Calculated properties

tetragonal CdOSZn in P4/nmm / MACE-MPA-0 (machine-learned potential) / cell volume per atom: 17.2 Å³/atom
hexagonal Ca2GeSiZn2 in P-6m2 / DFT (r2SCAN) / elastic tensor component C33: 70.25 GPa / elastic tensor component C44: 39.83 GPa / Poisson's ratio (Voigt–Reuss–Hill average): 0.181 / longitudinal sound velocity vl (polycrystalline): 5.480 km s⁻¹ / transverse acoustic velocity vT in polycrystalline form: 3.421 km s⁻¹ / elastic-constant Debye temperature TD: 404.7 K
hexagonal AlC2SnV4 in P-6m2 / PET-MAD-S 1.6 (machine-learned potential) (remark: without LO-TO splitting) / highest Γ-point phonon frequency: 657 1/cm
hexagonal CdSeSnTe in P6_3mc / rVV10 / frequency of the lowest Γ-point optical mode (negative values denote imaginary frequencies): 12.05 1/cm
tetragonal B2GeMgN4 in I-42m, uniaxial [100] strain of +2.4%, laterally clamped / HISS / computed smallest direct gap: 5.123 eV
cubic CaGaLaPd in F-43m / HSEsol / density of states N(E) averaged over approximately EF ± 0.2 eV: 0.579 states/eV per atom / average Fermi velocity: 5.079 10⁵ m/s / G_Hill: 19.19 GPa / modulus of elasticity (Hill average): 52.07 GPa / elastic tensor component C11: 76.87 GPa / elastic tensor component C12: 52.33 GPa
Tl3H2F in Immm, at 1.5 GPa / DFT (LDA) / cell volume per atom: 16.7 Å³/atom
hexagonal CHf2Mg in P6_3/mmc, lattice fixed to that of MgTi2C / DFT (LDA) / computed band gap: 0.00 eV
orthorhombic InLa2Rh4Zn5 in Cmmm / PET-OMat-S (machine-learned potential) / elastic-constant Debye temperature TD: 262.1 K
tetragonal HfIn6Mg2Zr3 in I4mm, at p = 3 GPa / TM / computed band gap: 0.00 eV
orthorhombic AuTa4 in Fmmm / DFT (PBEsol) / density of states N(E) averaged over approximately EF ± 0.4 eV: 0.926 states/eV per atom
monoclinic Ag2As2CsK3 in Pm / hybrid DFT (HSE06) / cell volume per atom: 32.5 Å³/atom
tetragonal platinous sulfide, uniaxial [100] strain of -1.5%, laterally clamped / DFT (r2SCAN) / frequency of the lowest Γ-point optical mode (negative values denote imaginary frequencies): 109.2 1/cm
cubic CaGaH5 in F-43m / DFT (LDA) / computed smallest direct gap: 2.681 eV
zinc-blende Si0.5Ge0.5, (111) biaxial strain, ε = +1.2% / GFN1-xTB (tight binding) / computed band gap: 0.30 eV; vs experimental value: Si0.5Ge0.5 (alloy, amorphous): optical gap 1.43 eV (film, hydrogenated a-Si,Ge:H, about 50 at.% Ge, magnetron sputtered, Tauc plot)
L12 Pd3Sn / rSCAN / cell volume per atom: 16.0 Å³/atom; vs experimental value: volume 15.71 Å³/atom (diffraction)